Simulation summary

## NaAg3TiTe4 in P-43m
r2SCAN+rVV10 results
decomposition energy (negative if stable): 32 meV per atom

## Bi15Sc16TaS48(11-23) in R3
DFT-r2SCAN results
E_surf: 0.56 J m-2

## NbB in Fm-3m
DFT-r2SCAN results
calculated bandgap energy: 0.00 eV
experiment: NbB (Cmcm): band gap 0 eV (a metal, no gap)

## D019 Ti3Ga in P63/mmc, (20-21) surface
DFT-r2SCAN results
E_surf: 2.03 J m-2